Formula, Space group, System, Functional, Remark, E_vac − E_CBM [eV], expt.
Pr2Mn3Sb4S12, P-1, "(01-1) surface, S termination above S, from the bulk band edges", r2SCAN meta-GGA, 4f levels left out, 3.92, -
AgInTeSe, I212121, "(101) surface, Te termination above In, from the bulk band edges", r²SCAN+rVV10, -, 4.92, -
ZrS2, P63mc, "(0001) surface, S termination above Zr, from the bulk band edges", HSE06 hybrid DFT, -, 5.07, -
AgGaTeSe, Cc, "(11-1) surface, Ag termination above Se, from the bulk band edges", r²SCAN+rVV10, -, 4.37, -
PbSe, Cmcm, "(111) surface, ending in PbSe over PbSe, from the bulk band edges", r²SCAN+rVV10, -, 3.76, PbSe (Fm-3m): electron affinity 4.2 eV
Cs3Zr7BCl20, R-3c, "(01-12) surface, 2 Cl termination above Zr, from the bulk band edges", HSE06 hybrid DFT, -, 3.22, -
Cs2B12H12, Fm-3, "(111) surface, 3 H termination above Cs, from the bulk band edges", r2SCAN meta-GGA, -, 0.91, -
C6H12N2NiO6, P21, "(100) surface, ending in H (out of CH2) over half a plane of H, OH (out of COH), C (out of COH), half a plane of H, CH (out of CH2), C, H and N, from the bulk band edges", r²SCAN+U+rVV10, -, 2.45, -
β-KBiSe2, -, "(10-11) surface, half a layer of Bi termination above Se, from the bulk band edges", r²SCAN+rVV10, -, 3.24, -
Ag4P2S7, C2/c, "(11-1) surface, ending in Ag over S, from the bulk band edges", r2SCAN meta-GGA, -, 3.35, -
SrRu2O6, P-31m, "(10-11) surface, 2 O termination above Ru, from the bulk band edges", HSE06 hybrid DFT, -, 4.78, -
cristobalite-type BAsO4, I-4, "(112) surface, ending in O over 2 O, from the bulk band edges", HSE06 hybrid DFT, -, 4.27, -
Rb2LiVCl6, C2/m, "(100) surface, Rb termination above Cl, from the bulk band edges", HSE06 hybrid DFT, -, 3.71, -
hexagonal La2O3, -, "(10-10) surface, half a layer of O termination above LaO, from the bulk band edges", r2SCAN meta-GGA, -, 0.58, La2O3 (P-3m1): electron affinity 1.9 eV
AlSiO3(OH), P21/c, "(10-1) surface, O termination above H, from the bulk band edges", HSE06 hybrid DFT, -, 0.84, -
orthorhombic BaSi2, -, "(010) surface, Si termination above Ba2Si2, from the bulk band edges", HSE06 hybrid DFT, -, 2.81, BaSi2 (Pnma): electron affinity 3.2 eV (film)
BaSn(AsO4)2, C2/m, "(11-2) surface, ending in O over O and O, from the bulk band edges", HSE06 hybrid DFT, -, 4.12, -
LaAg(SeO4)2, P-1, "(001) surface, ending in O over O and O, from the bulk band edges", r2SCAN meta-GGA, -, 4.40, -
Ba3CaO4, Amm2, "(010) surface, ending in half a plane of Ba over O, from the bulk band edges", HSE06 hybrid DFT, -, -0.37, -
Ag3NbSe2S2, Cmm2, "(110) surface, ending in half a plane of Ag over Se, from the bulk band edges", r²SCAN+rVV10, -, 2.96, -
In2AlN3, Cmc21, "(310) surface, ending in N over In, from the bulk band edges", r2SCAN meta-GGA, -, 4.30, -
TiNbSbO6, P-1, "(010) surface, O termination above O and O, from the bulk band edges", HSE06 hybrid DFT, -, 4.33, -
chalcopyrite BeSiN2, I-42d, "(101) surface, ending in half a plane of N over Be, N and Si, from the bulk band edges", HSE06 hybrid DFT, -, 3.88, -
CaB3O5(OH), Pna21, "(100) surface, O termination above H, from the bulk band edges", HSE06 hybrid DFT, -, 0.68, -